Simulation summary

Experimentally, AgBr (Fm-3m) has a band gap of 2.5 eV (powder, UV-vis diffuse reflectance). Calculations on bromargyrite (AgBr) with GW (G0W0 from PBE) yield a calculated bandgap of 1.78 eV. With PW91, we obtain for a two-dimensional crystal of ordered W₀.₅Mo₀.₅S₂ a calculated bandgap of 1.81 eV. With HSE06@PBE, we obtain for InB₂P₃ [R3] (+2% biaxial strain in the (11-20) plane) a calculated bandgap of 0.96 eV. With PBE, we obtain for ordered GaP₀.₅Sb₀.₅ [R3m] (+1% biaxial strain in the (0001) plane, other dimensions held) a calculated bandgap of 0.00 eV.